crystal & space group & system & theory & average volume per atom [Å³/atom] & observed \\
\hline
Si$_3$Sn & P3m1, trigonal & (0001) plane strained biaxially by +0.8% & DFT (PBE) & 24.3 & - \\
Ba$_3$NbO$_9$Ti$_2$ & Cmmm, orthorhombic & - & MACE-MPA-0 (machine-learned potential) & 13.6 & - \\
In₂GaAlP₄ & R3m, no. 160 & at 2 gigapascals & r²SCAN+D3(BJ) & 22.1 & - \\
AuNiPb$_4$ & I422, tetragonal & - & DFT (PBE) & 24.7 & - \\
GaSr2VO6 & P4/mmm & - & DFT (PBE) & 11.9 & - \\
As$_2$O$_7$Zn$_2$ & C2/m, monoclinic & - & vdW-DF2 & 13.1 & As2O7Zn2 (C2/c): volume 12.13 Å³/atom (240 K, diffraction) \\
hexagonal CdTe & - & - & Stillinger-Weber (force field) & 34.0 & CdTe (F-43m): volume 34.01 Å³/atom (diffraction) \\
PdPtSi & P-62m & - & DFT (PBEsol) & 14.2 & - \\